- Cs17 Cu1 Pr18 S36 (No. 38): HSEsol mean atomic volume 30.7 Å^3/atom
- Co$_{59}$Mn$_{20}$ (I-4): r²SCAN mean atomic volume 11.6 Å^3/atom
- Ti2MoReRh2C3 (R3m): r²SCAN mean atomic volume 11.6 Å^3/atom
- VNi3 (P21/m): r²SCAN mean atomic volume 10.9 Å^3/atom; vs measured: VNi3 (I4/mmm): volume = 11.31 Å³/atom (diffraction)
- InAlGeO5 (Pbam): r²SCAN mean atomic volume 10.2 Å^3/atom
- WTaCsN$_4$ (P31m): r2SCAN+rVV10 mean atomic volume 19.9 Å^3/atom
- MoPb$_{12}$KS$_{14}$ (R-3): r2SCAN+rVV10 mean atomic volume 25.9 Å^3/atom
- Co2Ni3Te (P63/m): r²SCAN mean atomic volume 13.6 Å^3/atom
- Ga$_2$MgSe$_4$ (P-3m1): r2SCAN+rVV10 mean atomic volume 24.0 Å^3/atom
- Zr$_2$CoGeTe$_2$ (P-4m2): r²SCAN mean atomic volume 22.9 Å^3/atom
- Ga$_2$Li$_5$C$_{12}$ (P-3m1): r2SCAN+rVV10 mean atomic volume 10.3 Å^3/atom
- Pb$_2$RbI$_4$Br (I4/mcm): vdW-DF3-opt2 mean atomic volume 36.7 Å^3/atom